First-principles data

- Ti4PAsSb2 (P2/m): vdW-DF-C09 mean density of states in a window of roughly ±0.2 eV centred on E_F 0.654 states/eV per atom
- SrCuO2 (Cmcm), -2.4% uniaxial strain along [001]: PBEsol mean density of states in a window of roughly ±0.2 eV centred on E_F 0.173 states/eV per atom, ΔE vs. the undeformed cell 5.265 meV per atom, uniaxial stress σ (positive in tension) -4.856 GPa
- HfPd₅ (Cmmm): r²SCAN mean density of states in a window of roughly ±0.2 eV centred on E_F 0.350 states/eV per atom
- Al₄CoPtRh₂ (R3̄m): PBEsol mean density of states in a window of roughly ±0.2 eV centred on E_F 0.502 states/eV per atom, electron spin polarization in an energy window around E_F 19.85 %, maximum atom-resolved spin moment 0.613 μB
- Ag₂EuSi₂ (I4/mmm), (110) in-plane biaxial strain of +1.6%: r²SCAN mean density of states in a window of roughly ±0.2 eV centred on E_F 0.988 states/eV per atom, electron spin polarization in an energy window around E_F 73.08 %, maximum atom-resolved spin moment 6.412 μB
- Al₂AsB₂N₃ (R3m): PBEsol mean density of states in a window of roughly ±0.2 eV centred on E_F 0.084 states/eV per atom
- PtSe₂Te₂Ti (P3m1), -3% [11̄00] uniaxial strain: rev-vdW-DF2 mean density of states in a window of roughly ±0.2 eV centred on E_F 0.396 states/eV per atom, ΔE vs. the undeformed cell 5.531 meV per atom, uniaxial stress σ (positive in tension) -2.431 GPa
- B₂Ni₄PdPt (Amm2), (001) in-plane biaxial strain of +0.8%: WC mean density of states in a window of roughly ±0.2 eV centred on E_F 0.672 states/eV per atom
- CaLaNi₂Pb₂ (P3̄m1): HISS mean density of states in a window of roughly ±0.2 eV centred on E_F 0.539 states/eV per atom
- Al₂Co₂NiRu (P3m1): r²SCAN+SOC mean density of states in a window of roughly ±0.2 eV centred on E_F 0.575 states/eV per atom, maximum atom-resolved spin moment 1.214 μB, largest absolute orbital contribution to an atom's magnetic moment 0.058 μB
- PdTe5 (Cmmm): HSE06 (remark: doubtful) mean density of states in a window of roughly ±0.2 eV centred on E_F 0.250 states/eV per atom
- NNi₆ (P3̄1m): HSE06 mean density of states in a window of roughly ±0.2 eV centred on E_F 0.397 states/eV per atom
- Ni₄Rh (I4/mmm), +2% equibiaxial strain in (001), other strain components zero: r²SCAN mean density of states in a window of roughly ±0.2 eV centred on E_F 1.172 states/eV per atom, electron spin polarization in an energy window around E_F -70.11 %, maximum atom-resolved spin moment 0.910 μB, orbital moment of the most magnetic element 0.065 μB, ΔE vs. the undeformed cell 13.56 meV per atom, average in-plane stress (tensile positive) 8.835 GPa
- Ba₂CdNRu (P4/mmm): HSE06 mean density of states in a window of roughly ±0.2 eV centred on E_F 0.486 states/eV per atom, G_Hill 29.64 GPa, VRH Young's modulus 75.86 GPa, elastic stiffness coefficient c11 92.54 GPa, elastic stiffness coefficient c12 11.52 GPa, elastic stiffness coefficient c13 27.07 GPa
- L12 GeMn₃ (Pm3̄m), +1.6% equibiaxial strain in (111), other strain components zero: PBEsol mean density of states in a window of roughly ±0.2 eV centred on E_F 1.196 states/eV per atom, average Fermi velocity 1.808 10⁵ m/s, electron spin polarization in an energy window around E_F 55.04 %, maximum atom-resolved spin moment 1.720 μB, ΔE vs. the undeformed cell 8.711 meV per atom, average in-plane stress (tensile positive) 7.427 GPa [observed: unstrained GeMn3 (Pm-3m): ordered moment 0.87 μB (powder, for Mn, saturation magnetisation per Mn)]
- CoSbTi₂ (P2₁/m), lattice parameters set to Zr₂CoSb values: LDA mean density of states in a window of roughly ±0.2 eV centred on E_F 0.967 states/eV per atom